DFT results

At the HISS level, C16H16N2O4 (No. 2) (remark: doubtful) shows a hole mass (harmonic mean over directions) of 5.004 m_e.
According to DFT (LDA), Fe4IrCoSi2 (P-4m2) has a net moment of 1.13 μB/atom.
According to DFT-PBEsol, BiCuGeSe (No. 160) has a density of states within about 0.2 eV of the Fermi level of 0.138 states/eV per atom.
At the LDA+U level, AuCuFe2O4 (P-6m2) shows a net moment of 1.25 μB/atom.
At the DFT-r2SCAN level, CoMn2TiO6 (cobalt manganese titanium oxide) (No. 146) shows a lowest optical phonon at the zone centre (negative if imaginary) of 165.4 cm⁻¹.
According to r²SCAN+D3(BJ), Cu2Te (copper telluride) (No. 63) ((010)-plane biaxial strain: +1%) has a theoretical band gap of 0.00 eV. As measured, unstrained Cu2Te (phase not stated) has an optical gap of 1.08 eV.
According to SevenNet-l3i5 (machine-learned potential), AgNi2SbTe4 (No. 121) has a volume of 28.2 Å³/atom.
At the DFT-r2SCAN level, intermetallic PtCuGaAl (No. 216) shows an energy of formation of -0.49 eV/atom.
According to DFT-r2SCAN, intermetallic PtNi (No. 59) has a density of states within about 0.2 eV of the Fermi level of 1.119 states/eV per atom, a spin polarisation near the Fermi level of -73.22 % and a largest spin moment on one atom of 0.918 μB. Experimentally, Ni0.5Pt0.5 (alloy, Fm-3m) has an ordered moment of 0.28 μB (for Ni, magnetic diffuse neutron scattering).
According to LAK, W2CoPtNi2 (P4mm) has a net moment of 0.49 μB/atom.
According to MACE-MPA-0 (machine-learned potential), LaCrSi (lanthanum chromium silicide) (No. 129) has an elastic constant C44 of 5.98 GPa and a Poisson's ratio (Hill average) of 0.363.
According to DFT-PBEsol, intermetallic Mn2Co3Pt4Ni3 (No. 10) ((001)-plane biaxial strain: +3%) has a net moment of 1.29 μB/atom.
According to v2-sregTM, ordered Ti0.5Zr0.5O2 (No. 12) (-3% [001] uniaxial strain) (remark: doubtful) has a hole mass (harmonic mean over directions) of 3.252 m_e.
At the DSH level, Na2LiWO3F3 (R3) shows a theoretical smallest direct gap of 8.584 eV.
According to PET-OMat-S (machine-learned potential), intermetallic YPt2Pb (No. 194) has an energy of formation of -0.79 eV/atom.
At the PET-OMat-S (machine-learned potential) level, Y3AlN (Pm-3m) (remark: without LO-TO splitting) shows a top optical phonon of 418 cm-1.
According to DFT-r2SCAN, Ag7Ni3 (C2/m) has a density of states within about 0.2 eV of the Fermi level of 0.630 states/eV per atom.
At the DFT-r2SCAN level, PbNb6S16 (lead niobium sulfide) (No. 38) (under 4 GPa) shows a volume of 21.5 Å³/atom.
According to DFT-PBEsol, KRhSe2 (R-3m) (remark: without LO-TO splitting) has a top optical phonon of 235 cm-1.
According to DFT-r2SCAN, COV2 (No. 194) (strained +2.4% in shear between [0001] and [1-100]) has a density of states within about 0.2 eV of the Fermi level of 0.553 states/eV per atom, an energy relative to the unstrained cell of 1.623 meV/atom and a shear stress of 2.344 GPa.
At the DFT (LDA) level, I2SeSr2 (No. 166) shows a mean electron mass of 0.68 m_e.
At the PET-MAD-S 1.6 (machine-learned potential) level, YLuSb (yttrium lutetium antimonide) (No. 129) shows a bulk modulus of 59 GPa.
According to PET-OMAD-S (machine-learned potential), Ru7Ga3 (C2/m) has an energy of formation of -0.01 eV/atom.
According to DFT-PBEsol, BaO8P2Se (No. 12) ((001)-plane biaxial strain: -4.5%) has an energy relative to the unstrained cell of 27.00 meV/atom and a mean in-plane stress, positive in tension of -7.137 GPa.